Computed values

tetragonal silver indium gallium selenide Ag2InGaSe4 (I-4) by HSE06@PBE -> theoretical energy band gap 1.04 eV; vs experiment: AgGa0.5In0.5Se2 (alloy, I-42d): band gap 1.4 eV (optical transmission edge)
akimotoite (MgSiO3) by HSE06@PBE -> theoretical energy band gap 8.00 eV; vs experiment: MgSiO3 (enstatite, Pbca): band gap 8.8 eV (300 K, normal-incidence specular reflectance)
Ru2GaP (P21) by PBEsol -> theoretical energy band gap 0.00 eV
Cu2InAlO4 (C2/m) by PBE -> theoretical energy band gap 0.81 eV
monoclinic tungsten molybdenum sulfide WMoS4 (Pm), ε_biax = -0.5% in the (001) plane by HSE06@PBE -> theoretical energy band gap 1.36 eV; vs experiment: unstrained WMoS4 (alloy, P63/mmc): band gap 1.4 eV (photoluminescence at ambient conditions)
cubic mercury telluride HgTe (Fm-3m), cell parameters taken from SrTe by LDA -> theoretical energy band gap 0.00 eV; vs experiment: unstrained HgTe (F-43m): band gap 0.0 eV (300 K)
VSeTe, sheet by PW91 (remark: doubtful: the gap is so narrow that the bands may be crossed or inverted) -> theoretical energy band gap 0.14 eV
trigonal Zn3HgS3Se (P3m1), [1-100] axis strained uniaxially by +3% by mBJ -> theoretical energy band gap 2.07 eV